Task: estimate the r²SCAN result for BaCaS2 (No. 166).
Answer: V/N 27.9 Å^3/atom

Task: estimate the GGA-PBEsol result for Ba2Pt2Zn (Immm).
Answer: V/N 24.8 Å^3/atom

Task: estimate the GGA-PBEsol result for Ag3NbS4 (P-43m).
Answer: V/N 26.1 Å^3/atom

Task: estimate the HSE result for Mo3C2 (No. 167).
Answer: V/N 11.4 Å^3/atom

Task: estimate the TPSS result for FrRbAg2Te2 (P-3m1) (at 1.5 GPa).
Answer: V/N 35.0 Å^3/atom

Q: What does PET-OMat-S (machine-learned potential) give for Cd3Zn4Se7 (No. 146)?
A: The V/N is 26.1 Å^3/atom.

Task: estimate the r²SCAN result for RbTaO3 (No. 65).
Answer: V/N 14.0 Å^3/atom
Experimentally, RbTaO3 (C2/m) has a volume of 16.53 Å³/atom (diffraction).

Q: What does vdW-DF3-opt2 give for SrAs (No. 71)?
A: The V/N is 32.2 Å^3/atom.